Simulation summary

Q: What does r²SCAN give for BiSb3O8 in C2 (+2% biaxial strain in the (001) plane)?
A: The calculated bandgap is 2.9 eV.

Q: What does B3LYP give for MgCN2 in P63/mmc?
A: The calculated bandgap is 5.4 eV.

Q: What does PBEsol give for Ni7Al in I4/mmm (+1.5% biaxial strain in the (100) plane)?
A: The calculated bandgap is 0.0 eV.

Task: estimate the BEEF-vdW result for monoclinic Mo2WSTe5 in #8.
Answer: calculated bandgap 0.9 eV

Q: What does HSE06 give for trigonal Sr2TeCl2 in #164?
A: The calculated bandgap is 3.9 eV.

Task: estimate the SCAN+rVV10 result for WZr3Se4Te4 in P3m1.
Answer: calculated bandgap 0.0 eV

Task: estimate the HSE06 result for monoclinic CuB2O4 in #15 (remark: not the ground state).
Answer: calculated bandgap 3.3 eV
Experimentally, CuB2O4 (I-42d) has an optical gap of 4.0 eV (roughly, the edge of charge-transfer absorption, at an unstated temperature).

Q: What does HSE06 give for monoclinic RuV2 in #12?
A: The calculated bandgap is 0.0 eV.

Q: What does LDA (VWN) give for monoclinic ZrTe2S6 in #12 ((001) biaxial strain, ε = -3%)?
A: The calculated bandgap is 0.7 eV.

Task: estimate the LDA result for monoclinic AgLaSrSe3 in #12.
Answer: calculated bandgap 0.8 eV

Task: estimate the PBEsol+DMFT result for tetragonal SnMnAgCuSe4 in #82 (with the lattice vectors of CuAgHgSnSe4).
Answer: calculated bandgap 0.4 eV

Task: estimate the r2SCAN+SOC result for orthorhombic Zn3Pt3Mg2 in #38.
Answer: calculated bandgap 0.0 eV

Task: estimate the HISS result for tetragonal Al2CuV in #123 (with the lattice vectors of VPtAl2).
Answer: calculated bandgap 0.0 eV

Q: What does HSE06 give for triclinic TiAg4GeS6 in #1?
A: The calculated bandgap is 1.9 eV.

Q: What does AM05 give for tetragonal ZnMg2O3 in #139 (under uniaxial strain of +0.8% in the [001] direction)?
A: The calculated bandgap is 2.4 eV.

Q: What does TM give for tetragonal Cs2TeCl4I2 in #139 (4.5 GPa)?
A: The calculated bandgap is 1.3 eV.

Task: estimate the HSE06 result for cubic GaLiC in #216 (with the lattice vectors of LiAlC).
Answer: calculated bandgap 1.7 eV

Q: What does DSH+SOC give for orthorhombic ordered AlSBr0.5I0.5 in #25?
A: The calculated bandgap is 3.3 eV.

Q: What does r²SCAN give for beta-ErH2 in #225 ((110) biaxial strain, ε = +2%)?
A: The calculated bandgap is 0.0 eV.

Q: What does HSE06 give for zircon-type HfSiO4 ((100) biaxial strain, ε = +1%)?
A: The calculated bandgap is 7.1 eV.
Experiment gives unstrained HfSiO4 (amorphous) a band gap of 6.0 eV.

Q: What does r²SCAN give for tetragonal GaNaSiO4 in #82?
A: The calculated bandgap is 4.8 eV.

Q: What does r²SCAN give for orthorhombic ZrSrO3 in #74?
A: The calculated bandgap is 4.1 eV.

Q: What does LDA give for Sb2AsS2 in C2/m (at 2 GPa)?
A: The calculated bandgap is 0.0 eV.

Q: What does HSE06 give for Hf2Pt2Se7Te in P3m1 (at 4 GPa)?
A: The calculated bandgap is 0.0 eV.

Q: What does r2SCANh give for AgCuGa2O4 in P-6m2 (-1.2% biaxial strain in the (0001) plane)?
A: The calculated bandgap is 1.5 eV.

Q: What does HSE06 give for rhombohedral Mn5Cd2Te7 in #160 (with the lattice vectors of Cd2Zn5Te7)?
A: The calculated bandgap is 1.4 eV.

Task: estimate the rSCAN result for CoNiCd2 in P4/mmm.
Answer: calculated bandgap 0.0 eV

Task: estimate the HISS result for ZrTi3N4 in Pmmm.
Answer: calculated bandgap 0.0 eV

Q: What does PBEsol give for tetragonal Sn2Ru2LaCa in #99 ((001) biaxial strain, ε = +4.5%)?
A: The calculated bandgap is 0.0 eV.

Q: What does HSE06 give for cubic AlCa2AsO6 in #225?
A: The calculated bandgap is 4.1 eV.

Q: What does GLLB-SC give for rhombohedral PbBaTe2 in #166?
A: The calculated bandgap is 2.9 eV.

Q: What does r2SCAN-L give for YPd3Ga4 in P4/mmm?
A: The calculated bandgap is 0.0 eV.